DFT results

DFT (PBE) gives WAs2 [C2/m] (under biaxial strain of -2.4% in the (010) plane) a unit cell dimension a of 8.947 Å, a unit-cell edge length b of 3.424 Å, a c lattice constant of 7.557 Å, a theoretical density of 10.97 g/cm3, an average nearest-neighbor distance of 2.532 Å and a shortest As–X distance (X in the first shell) of 2.415 Å. Measurements on WAs2 (C2/m) find a = 9.085, b = 3.318, c = 7.69 Å (powder, X-ray diffraction, on the paper's own axes).